{"formula": "zincblende InP", "sg": "F4̄3m", "xc": "GFN1-xTB (tight binding)", "V/N [A^3/atom]": 26.7, "experiment": "volume 25.27 Å³/atom (diffraction)"}
{"formula": "CSi₅N₈", "sg": "I4̄", "xc": "PET-MAD-S 1.6 (machine-learned potential)", "softest optical mode frequency at q = 0 (negative if unstable) [cm⁻¹]": 283.1}
{"formula": "HfNbAlC", "sg": "P-3m1", "case": "+3% uniaxial strain along [0001]", "xc": "r2SCAN meta-GGA", "average Poisson strain [%]": -0.651}
{"formula": "Si4CSn3", "sg": "Pm", "case": "+1.6% uniaxial strain along [100]", "xc": "r2SCAN meta-GGA", "calculated band gap [eV]": 0.00}
{"formula": "rocksalt LuBi", "sg": "Fm3̄m", "case": "ε = +1.6% along [111], all other strain components zero", "xc": "DFT (PBEsol)", "remark": "without LO-TO splitting", "top zone-centre optical mode [cm⁻¹]": 118}
{"formula": "HfMoN₂", "sg": "P6̄m2", "xc": "DFT (PBEsol)", "E_form [eV/atom]": -1.10}
{"formula": "Sb", "sg": "Pm-3m", "case": "started as R-3m", "xc": "DFT-LDA", "DOS within ~0.4 eV of EF [states/eV per atom]": 0.491}
{"formula": "double perovskite Ba₂LuNbO₆", "xc": "MACE-MPA-0 (machine-learned potential)", "B0 [GPa]": 144}
{"formula": "ScTe", "sg": "Fm3̄m", "xc": "DFT (PBEsol)", "mass density [g cm⁻³]": 5.846, "nearest-neighbor distance averaged over all atoms [Å]": 2.905, "a [Å]": 5.809, "average Te-site bond length (6 nearest neighbors) [Å]": 2.905, "experiment": "ScTe (hexagonal, P63/mmc): density 5.65 g/cm³ (298 K)"}
{"formula": "cubic SrRuO3", "sg": "Pm-3m", "case": "at 5 GPa", "xc": "HSEsol", "calculated band gap [eV]": 0.00, "experiment": "SrRuO3 (Pnma) at ambient pressure: band gap 0 eV (a metal, no gap)"}
{"formula": "ThCo2", "sg": "P6/mmm", "xc": "r2SCAN+rVV10", "V/N [A^3/atom]": 17.4}
{"formula": "FePtNi", "sg": "P3m1", "case": "-1% (0001) biaxial strain", "xc": "r2SCAN meta-GGA", "net magnetization [Bohr magnetons per atom]": 1.34}
{"formula": "face-centered cubic Cu", "xc": "DFT (PBEsol)", "B0 [GPa]": 165, "experiment": "bulk modulus 139 GPa (fcc, synchrotron powder XRD under pressure)"}
{"formula": "ordered Sn₀.₅Ge₀.₂₅Si₀.₂₅", "sg": "P4̄m2", "case": "under uniaxial strain of +0.5% in the [110] direction", "xc": "DFT (PBEsol)", "E(ε) − E(0) [meV per atom]": 0.107, "axial stress under uniaxial loading (tensile positive) [GPa]": 0.322}
{"formula": "L10 FePt", "case": "pressurized to 10 GPa", "xc": "WC", "net magnetization [Bohr magnetons per atom]": 1.62, "experiment": "FePt (P4/mmm) at ambient pressure: net moment 1.7 μB/atom"}
{"formula": "K2PtBr4", "sg": "P4/mmm", "case": "+2.4% biaxial strain in the (001) plane", "xc": "r2SCAN meta-GGA", "V/N [A^3/atom]": 35.1}